delta-TaN in Fm-3m; r²SCAN; volume 10.6 Å³ per atom; vs observed: TaN (P6/mmm): volume = 11.28 Å³/atom (diffraction)
zinc(II) nitrate in #205; r²SCAN+rVV10; volume 11.4 Å³ per atom
KNaHF in #160; the Bethe-Salpeter equation (on r²SCAN's bands); binding energy of the lowest singlet exciton by the Bethe-Salpeter equation 2.057 eV; height of the first bright exciton above the lowest singlet 0.000 meV; separation of the lowest singlet from the first that isn't dark 0.000 meV; total oscillator strength of the first bright exciton 8.68 per nm³; best-polarised oscillator strength of the first bright exciton 13.0 per nm³; height of the lowest singlet exciton above the lowest triplet 545.4 meV
ZnIn2S4 in P3m1; r²SCAN+rVV10; density 4.42 g/cm³; energy above competing phases 78 meV/atom; cohesive energy 3.51 eV/atom; vs observed: ZnIn2S4 ((III)a layered polytype, R3m): density = 4.38 g/cm³
RbICl in I4/mmm, gap: HSE06, wavelength: 589, thickness: 500; an independent-particle absorption spectrum (r²SCAN+rVV10, shifted to HSE06's gap); calculated height of the onset of absorption above the band gap 0.67 eV; spread of the onset of absorption between polarisations 0.63 eV
Na<sub>2</sub>ZnSiS<sub>4</sub> in #121; PET-OMAD, Reuss's bound at 300 K (on a structure that the potential relaxed and DFT didn't); Reuss bulk modulus at 300 K by a learned potential 30 GPa
KVMoO<sub>6</sub> in #62; r²SCAN+rVV10; volume 13.9 Å³ per atom
ordered Na<sub>0.5</sub>Li<sub>0.5</sub>N<sub>3</sub> in #2; r²SCAN+rVV10; calculated least direct gap 4.68 eV
LiCuS in #129; r²SCAN; static dielectric constant 18.6
TiSn<sub>6</sub>F<sub>16</sub> in #15; r²SCAN+rVV10; static dielectric constant 22.2
α-tin monoselenide; r²SCAN; electron effective mass 0.28 electron masses
KClO3 in Pnma; the Bethe-Salpeter equation (on r²SCAN's bands, from G0W0's gap); calculated photon energy of the first bright exciton (counted from G0W0's gap) 6.93 eV
RbAuC<sub>4</sub> in #51; r²SCAN+rVV10, for the best-conducting or the mean polarisation; photon energy at which transitions between bands give an ε2 of 1 for the best-conducting or the mean polarisation 0.74 eV; energy of the lowest plasmon for the best-conducting or the mean polarisation 0.82 eV
LiMgGa<sub>2</sub> in #139; r²SCAN; formation energy -0.23 eV per atom
LaAcAl<sub>2</sub>O<sub>6</sub> in #123; r²SCAN; volume 11.2 Å³ per atom
NaOCN in R3m; at 0 K, r²SCAN; largest clamped Pockels coefficient r 0.71 pm/V; largest clamped n³r 3.0 pm/V; clamped n³r over the permittivity along the field in the best direction 0.58 pm/V
ScRhPdSn in #216; r²SCAN; density 9.13 g/cm³; energy above competing phases 44 meV/atom; cohesive energy 5.08 eV/atom; states at Fermi level 0.58 per eV per atom
AgSb<sub>2</sub>S<sub>3</sub>Br in #11; r²SCAN+rVV10; density 5.09 g/cm³; cohesive energy 3.10 eV/atom
TbAgTe<sub>2</sub> in #19, temperature: 300, mass of: Te, mass: 79.0; Boltzmann equation in r²SCAN, with Te's mass set to 79; share of the lattice thermal conductivity that is tunnelling between modes at 300 K by the Boltzmann equation in r2SCAN, with one element's mass changed 23 %; share of the heat-carrying phonons' scattering that is by four-phonon collisions at 300 K by the Boltzmann equation in r2SCAN, with one element's mass changed 14 %; free path beyond which half of the heat is carried at 300 K by the Boltzmann equation in r2SCAN, with one element's mass changed 35.7 nm
ordered Cs<sub>0.5</sub>Rb<sub>0.5</sub>PdTe<sub>2</sub> in #166; r²SCAN+rVV10; largest atomic moment 0.31 μB; magnetisation 0.00 T; size of the spin polarisation at Fermi level 0.0 %; lead of parallel spins over the best other order -4 meV per magnetic atom
chalcopyrite cadmium germanium phosphide; r²SCAN; volume 22.5 Å³ per atom; vs observed: volume = 22.15 Å³/atom (diffraction)
ordered MgSn<sub>0.5</sub>Ge<sub>0.5</sub>P<sub>2</sub> in #82; HSE; calculated least direct gap 2.27 eV
RbCuMgSe<sub>2</sub> in #119; HSE; calculated least direct gap 2.45 eV; density 4.34 g/cm³; energy above competing phases -37 meV/atom
BaTb<sub>2</sub>MgO<sub>5</sub> in #71; a learned potential, Reuss's bound at 300 K, on a structure that the potential relaxed and DFT didn't; Reuss bulk modulus at 300 K by a learned potential 130.1 GPa
FePSe in P21/c; HSE; calculated band gap 2.08 eV
yttrium dioxymonocyanamide in #194; r²SCAN; density 4.26 g/cm³; energy above competing phases -65 meV/atom; cohesive energy 6.84 eV/atom
Pb2(CO3)F2 in Cm; r²SCAN+rVV10; magnetic moment 0.00 μB per atom
CaZnSb in #194; r²SCAN; volume 24.7 Å³ per atom
KHoTi<sub>2</sub>O<sub>6</sub> in #31; r²SCAN, of the electrons alone, at long wavelengths; refractive index 2.382; birefringence 0.100
lanthanum pentaphosphide in #11; time-dependent LDA; main peak of electron energy loss by TDDFT 17.8 eV
ordered Mg<sub>0.75</sub>Cd<sub>0.25</sub> in #139; r²SCAN; volume 21.6 Å³ per atom
FeGaN<sub>2</sub> in #122; r²SCAN; magnetic moment 0.00 μB per atom